MACE-MPA-0 (machine-learned potential) run on La2CuSi in Pmmm (remark: doubtful: it relaxed to a cell whose proportions differ from the given one's by over 8%) finished: E_form = -0.3 eV atom⁻¹
DFT (PBEsol) run on Ba₂Bi₂S₅ in C2/m, monoclinic finished: conduction-band effective mass = 0.34 m0
r2SCAN meta-GGA run on Ba₂ZrPtO₆ in Fm3̄m, cubic (remark: without LO-TO splitting) finished: highest optical phonon frequency at Γ = 778 cm-1
CAM-B3LYP run on CsK₂BiF₆ in R3, rhombohedral finished: computed electronic band gap = 9.2 eV
r2SCAN meta-GGA run on TiRuTe in F4̄3m, cubic finished: lowest optical-branch frequency at the BZ center (negative for an imaginary mode) = 207.1 cm-1, mean electronic dielectric constant ε∞ = 17.19, average lattice thermal conductivity at room temperature = 19.44 W m⁻¹ K⁻¹, average lattice thermal conductivity of the isotopically pure crystal at room temperature = 20.74 W m⁻¹ K⁻¹, static refractive index n(0) averaged over directions = 4.146, birefringence (ne − no) = 0.000
DFT (PBEsol) run on YMgGa in P6₃mc, hexagonal, P = 4 GPa (remark: without LO-TO splitting) finished: highest optical phonon frequency at Γ = 320 cm-1
MACE-MPA-0 (machine-learned potential) run on CaPtLi₂ in P4/mmm, tetragonal finished: compression modulus = 38 GPa
rMS-RPBEl run on WC-type NbN in P6̄m2, hexagonal finished: computed electronic band gap = 0.0 eV [observed: NbN (Fm-3m): band gap = 0 eV (a metal, no gap)]
HSE06 hybrid DFT run on Si10GeC in Cm finished: E_form = 0.1 eV atom⁻¹
DFT (PBEsol) run on Sc₂TiNbGe₂ in P4̄m2, tetragonal finished: compression modulus = 114 GPa
DFT (PBEsol) run on HgTe in P3₂21, trigonal finished: a = 4.512 Å, lattice parameter c = 10.16 Å, volumetric mass density = 9.131 g/cm³, avg. NN distance rNN = 2.736 Å [observed: HgTe (F-43m): density = 8.079 g/cm³ (single crystal, 290 K)]
HSE06 hybrid DFT run on MoCuAl in Fmmm, orthorhombic (remark: without LO-TO splitting) finished: highest optical phonon frequency at Γ = 362 cm-1
MACE-MPA-0 (machine-learned potential) run on GePdNi₂Si₂ in P4mm, tetragonal finished: E_form = -0.3 eV atom⁻¹
rev-vdW-DF2 run on Nb₂WCN₂ in Amm2, orthorhombic, +1.5% shear deformation between [010] and [001] finished: electronic density of states near the Fermi level (within about 0.2 eV) = 0.181 states/eV per atom
r2SCAN meta-GGA run on Hf2Ir in I4/mmm finished: electronic density of states near the Fermi level (within about 0.2 eV) = 0.549 states/eV per atom, mean Fermi speed = 4.370 10⁵ m/s, directionally averaged bare plasma frequency = 4.098 eV, ab-plane unscreened plasma frequency = 3.867 eV, c-axis Drude plasma frequency = 4.524 eV, directionally averaged resistivity–mean free path product = 14.98 10⁻¹⁶ Ω m²
SevenNet-0 (machine-learned potential) run on TaWCN in P6̄m2, hexagonal finished: lowest optical-branch frequency at the BZ center (negative for an imaginary mode) = 45.56 cm-1